{"formula": "W2RuC", "sg": "P-6m2, No. 187", "xc": "r²SCAN", "ΔEf [eV/atom]": -0.01}
{"formula": "Au2RuO5", "sg": "Pnnm", "xc": "r²SCAN", "ΔEf [eV/atom]": -0.43}
{"formula": "antimony(III,V) oxide", "sg": "Cc, No. 9", "xc": "r²SCAN", "ΔEf [eV/atom]": -1.31, "measured": "SbO2 (Pna21): formation enthalpy = -453.6 kJ/mol (298 K, Kubaschewski thermochemical tables)"}
{"formula": "SrGe2VO6", "sg": "C2, No. 5", "xc": "r2SCAN+U", "ΔEf [eV/atom]": -2.14}
{"formula": "Ge2WSe7", "sg": "P2, No. 3", "xc": "r²SCAN", "ΔEf [eV/atom]": -0.35}
{"formula": "Hf2TeO6", "sg": "P21/c, No. 14", "xc": "r2SCAN+rVV10", "ΔEf [eV/atom]": -2.93}
{"formula": "ZnCrTiSe3S", "sg": "Imm2", "xc": "r2SCAN+rVV10", "ΔEf [eV/atom]": -1.07}
{"formula": "CuInXeBr4", "sg": "R-3m, No. 166", "xc": "r2SCAN+rVV10", "ΔEf [eV/atom]": -0.58}
{"formula": "Hg3BeSe4", "sg": "I-42m", "xc": "r2SCAN+rVV10", "ΔEf [eV/atom]": -0.39}
{"formula": "BaMgS2", "sg": "Pnma, No. 62", "xc": "r²SCAN", "ΔEf [eV/atom]": -2.02}
{"formula": "ScInSb2", "sg": "Pm", "xc": "r2SCAN+rVV10", "ΔEf [eV/atom]": -0.60}
{"formula": "W5AuBi", "sg": "P-4m2, No. 115", "xc": "r²SCAN", "ΔEf [eV/atom]": 0.07}
{"formula": "BaLaNbO5", "sg": "P21/c, No. 14", "xc": "r²SCAN", "ΔEf [eV/atom]": -3.33}
{"formula": "Fe5PdSb4", "sg": "Cm, No. 8", "xc": "r²SCAN", "ΔEf [eV/atom]": 0.15}
{"formula": "MnFeSbO6", "sg": "P21/c, No. 14", "xc": "r2SCAN+U", "ΔEf [eV/atom]": -1.71}
{"formula": "copper titanate", "sg": "Cc, No. 9", "xc": "r2SCAN+U", "ΔEf [eV/atom]": -2.23}
{"formula": "InAl2TiO6", "sg": "P-1, No. 2", "xc": "r2SCAN+U", "ΔEf [eV/atom]": -2.93}
{"formula": "HfCrSn2", "sg": "Pbam, No. 55", "xc": "r²SCAN", "ΔEf [eV/atom]": -0.14}
{"formula": "Li7O2", "sg": "P21/m, No. 11", "xc": "r²SCAN", "ΔEf [eV/atom]": -1.24}
{"formula": "Ti2Co3IrIn2", "sg": "Pn-3m", "xc": "GGA-PBEsol", "ΔEf [eV/atom]": -0.33}
{"formula": "YCu4In", "sg": "P63mc, No. 186", "xc": "r²SCAN", "ΔEf [eV/atom]": -0.28}
{"formula": "La2NbO4", "sg": "R-3m", "xc": "r²SCAN", "ΔEf [eV/atom]": -3.14}
{"formula": "ordered Hg0.6Cd0.4Te", "sg": "C2, No. 5", "xc": "r2SCAN+rVV10", "ΔEf [eV/atom]": -0.30}
{"formula": "LAH", "sg": "Pbcn, No. 60", "xc": "r²SCAN", "ΔEf [eV/atom]": -0.19, "measured": "LiAlH4 (P21/c): formation enthalpy = -113.4 kJ/mol"}